{"formula": "body-centered cubic rubidium", "xc": "PET-OMat-S (machine-learned potential)", "Voigt–Reuss–Hill shear modulus [GPa]": 0.54, "polycrystalline Young's modulus (Hill) [GPa]": 1.56, "C11 [GPa]": 4.24, "C12 [GPa]": 3.86, "C44 [GPa]": 1.04, "VRH Poisson's ratio": 0.435, "experimental value": "shear modulus 0.912 GPa (bcc (A2)), Young's modulus 2.35 GPa (bcc), C11 3.42 GPa (6 K), C12 2.5 GPa (bcc, 298 K), C44 1.71 GPa (cubic, single crystal, 170 K), Poisson's ratio 0.292 (bcc)"}
{"formula": "Al4PN3", "sg": "#215", "xc": "PET-OMat-S (machine-learned potential)", "Voigt–Reuss–Hill shear modulus [GPa]": 82.12, "polycrystalline Young's modulus (Hill) [GPa]": 209.3, "C11 [GPa]": 225.4, "C12 [GPa]": 119.3, "C44 [GPa]": 110.1, "VRH Poisson's ratio": 0.274}